Calculations on Sc<sub>2</sub>Ge<sub>2</sub>Se<sub>5</sub> (#8) with PBEsol (remark: without LO-TO splitting) yield a top zone-centre optical mode of 251 1/cm.
Calculations on the (001) surface of ScAu8Ga2 (C2/m) (13.0 Å film) with HISS yield a computed VBM–CBM gap of 0.00 eV.
Calculations on phosphorus replacing sulfur (next to 1 Ta and 2 V) in Ta2WVS8 (Pmm2, orthorhombic) (1 in 16) with r2SCAN+D3(BJ) yield a lattice parameter a of 3.265 Å, a unit cell dimension b of 12.13 Å, a unit-cell edge length c of 5.661 Å, a mean distance between the dopant and its 3 nearest neighbours of 2.376 Å and a relative change in volume per atom of -0.260 %.
Calculations on AuZn (#198) with r2SCAN+SOC yield a computed VBM–CBM gap of 0.00 eV. In experiments on AuZn (CsCl type, Pm-3m), the band gap is 0 eV (a metal, no gap).
With vdW-DF-C09, we obtain for Tl<sub>2</sub>HfCl<sub>4</sub>IBr (#8) a V/N of 29.1 A^3/atom.
With r2SCAN+D3(BJ)-ATM, we obtain for a neutral O vacancy (site 3 of 8) in SrCa3Sn4O12 (Pm) (40-atom cell) a computed largest spacing between adjacent energy levels near the Fermi level of 1.594 eV and a computed E<sub>LUMO</sub> − E<sub>HOMO</sub> of 1.594 eV.
Calculations on a Ru dopant on a vanadium site (site 1 of 3) in V<sub>5</sub>S<sub>8</sub> (pentavanadium octasulfide) (#12) (1 in every 10 substituted) with PBEsol+DMFT yield a largest long-lived d-shell local moment in the paramagnetic state of 1.836 μB and a largest instantaneous d-shell magnetic moment of 2.328 μB.
With r2SCAN, we obtain for the (110) surface of CoNi2Ga3 (P4/mmm) (8.0 Å film) a mean NN distance of 2.424 Å, a z<sub>max</sub> − z<sub>min</sub> of the slab's atomic positions of 6.317 Å and a shortest nearest-neighbor distance of 2.376 Å.
With HSE06, we obtain for a N dopant on an O site (site 3 of 4) in SrB<sub>4</sub>O<sub>7</sub> (strontium tetraborate) (#31) (1 in every 28 substituted) a lattice parameter a of 10.76 Å, a unit cell dimension b of 4.445 Å, a unit-cell edge length c of 4.230 Å, a mean distance between the dopant and its 2 nearest neighbours of 1.486 Å and a relative change in volume per atom of 0.724 %.
Calculations on neutral Sn on the Si site (next to 3 Si and 1 Sn) in ordered Si<sub>2.5</sub>Sn<sub>1.5</sub>C (#8) (supercell of 30 atoms) with HSE12 yield a N(E) within ~0.4 eV of E<sub>F</sub> of 0.122 states/eV per atom.
Calculations on a two-dimensional structure of PdNb<sub>2</sub>S<sub>2</sub>Se<sub>4</sub> (#12) (thickness 1 layer) with optB88-vdW (remark: doubtful: it includes the strain energy of another functional's geometry) yield an E<sub>f</sub> of -0.70 eV atom⁻¹.
With r2SCAN+D4, we obtain for the (010) face of AgAlS<sub>2</sub> (silver aluminium sulfide) (#33) (15.7 Å thick) an ionization energy of 6.30 eV.
Calculations on a neutral Te self-interstitial in MgCdZn<sub>4</sub>Te<sub>6</sub> (#25) (supercell of 24 atoms) with CAM-B3LYP yield a computed largest spacing between adjacent energy levels near the Fermi level of 4.565 eV and a computed E<sub>LUMO</sub> − E<sub>HOMO</sub> of 4.565 eV.
Calculations on Sr<sub>12</sub>Ag<sub>2</sub>MgIn (#65) with MACE-MPA-0 (machine-learned potential) yield an E<sub>f</sub> of -0.12 eV atom⁻¹.
Calculations on the (11-20) surface of MgZn2O3 (P-3m1) (6.0 Å film) with OFR2 yield a computed VBM–CBM gap of 0.71 eV. As measured, MgZn2O3 (alloy, P63mc) has a band gap of 3.99 eV (film, optical transmission).
Calculations on La<sub>4</sub>NiPd<sub>3</sub>Zn<sub>2</sub> (#8) with r2SCAN yield a computed VBM–CBM gap of 0.00 eV.
With rMS-RPBEl, we obtain for the (110) surface of Y3ScAg2 (P4/mmm) (10.1 Å film) a vacuum work function of 2.94 eV.
Calculations on a sheet of Ga3TeSeS (Cm, monoclinic) (1 layer) with HISS+SOC yield a computed direct gap E<sub>g</sub>,dir of 2.467 eV and a hole effective mass (harmonic mean over directions) of 0.218 m0.
With sX-LDA, we obtain for the (11-20) surface of PbCd2STe2 (P3m1) (7.0 Å film) an electron affinity (EA) of 3.65 eV.
Calculations on a neutral Zr-on-Au antisite in ZrAuIn (P63/mmc) (36-atom cell, from the pure elements) with PET-MAD-S 1.6 (machine-learned potential) yield a formation enthalpy of 1.97 eV.
With PBEsol, we obtain for the (11-20) face of ZrAuCu (#187) (13.4 Å thick) a vacuum work function of 4.40 eV.
Calculations on MnHfSb2 (P-3m1) with PET-OMat-S (machine-learned potential) (remark: without LO-TO splitting) yield a top zone-centre optical mode of 207 1/cm.
With HSE06, we obtain for a Nb dopant on a Bi site in GeBi<sub>2</sub>Te<sub>4</sub> (#166) (1 in every 8 substituted) a computed largest spacing between adjacent energy levels near the Fermi level of 0.697 eV, a computed E<sub>LUMO</sub> − E<sub>HOMO</sub> of 0.697 eV, a cell spin magnetic moment of 2 μB and a maximum spin magnetic moment on a single atom of 1.435 μB. When undoped GeBi2Te4 (R-3m) is measured, the band gap is 0.18 eV.
With PBEsol, we obtain for the (100) surface of Cd5STe4 (Imm2) (9.0 Å film) an ionization energy of 5.41 eV.